intermetallic VPtGa [P63/mmc] by PBEsol (remark: not the ground state; doubtful) -> softest optical mode frequency at q = 0 (negative if unstable) -49.99 cm^-1
BeCd4S2Te3 [R3m] by PBEsol -> softest optical mode frequency at q = 0 (negative if unstable) 20.02 cm^-1
α-stannous sulfide, (010) in-plane biaxial strain of -1.2% by r²SCAN -> softest optical mode frequency at q = 0 (negative if unstable) 41.56 cm^-1, average κ_L at 300 K 2.625 W/(m K), orientation-averaged phonon thermal conductivity at 300 K for isotopically pure material 2.693 W/(m K); vs experiment: unstrained SnS (Pnma): thermal conductivity = 2.42 W/(m K) (single crystal, 300 K, light flash and DSC)
HZnOF [Pnma], +4.5% shear strain between [100] and [010] by HSE06 -> softest optical mode frequency at q = 0 (negative if unstable) 63.95 cm^-1
intermetallic Cu5Sn2 [P4/mmm] by PBEsol -> softest optical mode frequency at q = 0 (negative if unstable) 79.27 cm^-1
BaCdOTe [P63mc] by PET-OMAD-S+D3(BJ) (machine-learned potential) -> softest optical mode frequency at q = 0 (negative if unstable) 40.91 cm^-1, average κ_L at 300 K 2.113 W/(m K), κ_L perpendicular to c at 300 K 2.412 W/(m K), lattice thermal conductivity in the c direction at 300 K 1.514 W/(m K), orientation-averaged phonon thermal conductivity at 300 K for isotopically pure material 2.128 W/(m K)
HfTiSe4 [P2/m] by rVV10 -> softest optical mode frequency at q = 0 (negative if unstable) -82.91 cm^-1
scandium nickel antimonide Sc2NiSb [Amm2] by HSE06 -> softest optical mode frequency at q = 0 (negative if unstable) 96.73 cm^-1
intermetallic Mn2Fe2Ni [I4mm], +1% strain applied along the [001] axis by r²SCAN -> softest optical mode frequency at q = 0 (negative if unstable) 101.1 cm^-1
strontium lead selenide SrPb2Se3 [P-3m1] by r²SCAN -> softest optical mode frequency at q = 0 (negative if unstable) 41.83 cm^-1, average κ_L at 300 K 1.007 W/(m K), κ_L perpendicular to c at 300 K 1.019 W/(m K), lattice thermal conductivity in the c direction at 300 K 0.982 W/(m K), orientation-averaged phonon thermal conductivity at 300 K for isotopically pure material 1.009 W/(m K)
Ba2CrO6Sb [Fm-3m] by PET-OMat-S (machine-learned potential) -> softest optical mode frequency at q = 0 (negative if unstable) 123.3 cm^-1
ordered ZnSe0.5Te0.5 [R3m], (0001) in-plane biaxial strain of +2% by PBEsol -> softest optical mode frequency at q = 0 (negative if unstable) 45.70 cm^-1
RuGe2 [C2/m], +0.5% uniaxial strain along [100] by PET-MAD-S 1.6 (machine-learned potential) -> softest optical mode frequency at q = 0 (negative if unstable) 103.8 cm^-1
SbSe [P-3m1] by r2SCAN+D3(BJ) -> softest optical mode frequency at q = 0 (negative if unstable) 16.80 cm^-1
CuAlCl4 [I-4] by PET-MAD-S 1.6 (machine-learned potential) -> softest optical mode frequency at q = 0 (negative if unstable) 64.30 cm^-1
intermetallic ZrZn2Ga [I4/mmm] by PBEsol -> softest optical mode frequency at q = 0 (negative if unstable) 53.53 cm^-1